Simulation summary

Crystal, Symmetry, Case, experiment, Theory, Remark, Calculated E_gap [eV]
Cs2InBi, No. 146, -, -, DFT-r2SCAN, -, 0.25
Tl2TeBr6, Fm-3m, -, Tl2TeBr6 (P4/mnc): optical gap 2.06 eV (optical), r2SCAN+rVV10, -, 1.96
La3TlAs, No. 63, -, -, DFT-r2SCAN, -, 0.00
Na2SiB3, R-3m, -, -, DFT-HSE06, -, 1.57
Na2AgSb, P63/mmc, -, -, DFT-HSE06, -, 0.46
FeTi2VO7, No. 9, -, -, r2SCAN+U, -, 1.19
HoHg2, No. 191, -, -, DFT-PBE, 4f levels left out, 0.00
LaGa2Ge2, No. 139, -, -, DFT-PBE, -, 0.00
CsAuS3, No. 15, -, -, r2SCAN+rVV10, -, 0.98
HgO, No. 109, -, "HgO (montroydite, Pnma): band gap 1.9 eV", DFT-HSE06, -, 0.00
matteuccite (NaHSO4·H2O), -, -, -, DFT-HSE06, -, 7.57
TlAuS, Pnma, -, -, r2SCAN+rVV10, -, 0.99
ThIrSn, P-62m, -, -, DFT-r2SCAN, -, 0.00
NaBeP, No. 194, -, -, DD-RSH-CAM, -, 2.54
Pb3H2S3Br2, Cm, -, -, DFT-HSE06, -, 1.51
Li2CdSiS4, No. 82, -, Li2CdSiS4 (Pmn21): band gap 3.76 eV, HSEsol, -, 4.35
Lu2S2ICl, No. 13, -, -, r2SCANh, -, 3.89
InOCl, No. 59, -, -, DD-r2SCANH with spin-orbit coupling, -, 5.45
CaAuGa3, No. 107, -, -, DFT-r2SCAN, -, 0.00
Lu2MnPt2, Cmmm, -, -, DFT-r2SCAN, -, 0.00
BaNiSb, No. 194, -, -, r2SCAN+rVV10, -, 0.00
AgTiO3, No. 57, -, -, DFT-r2SCAN, -, 0.25
NiNb2O6, No. 136, -, "NiNb2O6 (columbite-type orthorhombic, Pbcn): band gap 2.2 eV", DFT-r2SCAN, -, 2.23
BaS2O7, P-1, -, -, DFT-PBE, -, 5.32
Y2CoTiO6, P21/c, -, -, r2SCAN+U, -, 1.39
elpasolite Cs2NaLaF6, -, -, -, TASK, -, 8.35
PbO, Cmce, -, "PbO (tetragonal, P4/nmm): band gap 1.9 eV (indirect)", rev-vdW-DF2, -, 2.13
PdPt2I6, No. 2, no spin, -, r2SCAN+rVV10, -, 0.70
Nb4B3C2, No. 63, -, -, DFT-PBE, -, 0.00
Cs2TlFeF6, No. 225, -, -, r2SCAN+U, -, 2.99
Mn2WO6, P42/mnm, -, -, r2SCAN+rVV10, -, 0.95
TcSi, No. 221, -, -, r2SCAN+rVV10, -, 0.00